Computed values

formula	symmetry	case	functional	remark	polycrystalline longitudinal elastic wave velocity vl [km/s]	shear sound speed (polycrystalline) [km/s]	Debye characteristic temperature from elastic data [K]	measured
Ni	-	started as fcc	MACE-MPA-0 (machine-learned potential)	-	6.195	3.261	489.3	longitudinal speed of sound 6.04 km/s (polycrystal, 295 K), transverse speed of sound 3 km/s (approximate), Debye temperature 375 K (coarse-grained)
cubic AuGa2	Fm-3m, cubic	-	PET-MAD-S 1.6 (machine-learned potential)	-	3.383	1.383	175.2	Debye temperature 196 K (fluorite)
CsCl-type AgLa	Pm-3m	-	PET-OMat-S (machine-learned potential)	-	3.178	1.619	177.5	Debye temperature 125 K (cubic, calorimetric)
Pd	Fm-3m	-	PET-OMat-S (machine-learned potential)	-	4.242	1.772	240.2	longitudinal speed of sound 4.68 km/s, transverse speed of sound 1900 m/s (fcc), Debye temperature 283 K (fcc, 0 K, calorimetric)
cubic WNbMo2	Fm-3m, cubic	-	GGA-PBE	-	5.771	3.048	399.7	-
cubic LaFeAl2O6	Fm-3m, cubic	-	PET-OMat-S (machine-learned potential)	not the ground state	7.265	3.953	598.8	-
zincblende HgSe	F-43m, cubic	-	r2SCAN meta-GGA	-	2.953	1.325	143.6	Debye temperature 151 K
cubic PtSn	Pm-3m, cubic	-	SevenNet-l3i5 (machine-learned potential)	-	2.959	0.304	38.63	-